SnTi₅N₈ (R-3m) was studied in MACE-MPA-0 (machine-learned potential), where its volume equals 11.3 Å^3/atom.
GaB₃N₃As (Pmm2) was studied in PBE+D3(BJ), where its volume equals 12.1 Å^3/atom.
ordered Sn₀.₃₇₅Si₀.₆₂₅ (P-43m) was studied in GGA-PBEsol, where its volume equals 25.0 Å^3/atom.
Within GFN1-xTB (tight binding), ordered NbS₀.₅Se₁.₅ (P3m1) is found to have a volume of 17.2 Å^3/atom.
SnSi3 (Fmm2) (+3% uniaxial strain along [001]) was studied in PET-MAD-S 1.6 (machine-learned potential), where its volume equals 25.1 Å^3/atom.
RbCdSb (P4/nmm) (+2.4% biaxial strain in the (001) plane) was studied in rSCAN, where its volume equals 35.7 Å^3/atom.
Within LDA, LaZnSbO (P4/nmm) is found to have a volume of 20.1 Å^3/atom.
ScTaC₂ (R-3m) was studied in GGA-PBE, where its volume equals 11.7 Å^3/atom.
Within optB88-vdW, zinc-blende Si₀.₅Ge₀.₅ (F-43m) is found to have a volume of 22.2 Å^3/atom.
Within r²SCAN, B1 indium nitride is found to have a volume of 12.6 Å^3/atom. As measured, InN (P63mc) has a volume of 15.39 Å³/atom (diffraction).
Within GGA-PBE, rock-salt LaSe (Fm-3m) is found to have a volume of 28.4 Å^3/atom. In experiments on it, the volume is 27.82 Å³/atom (diffraction).
Within GGA-PBE, ordered SnSe₀.₅Te₀.₅ (R-3m) is found to have a volume of 30.3 Å^3/atom.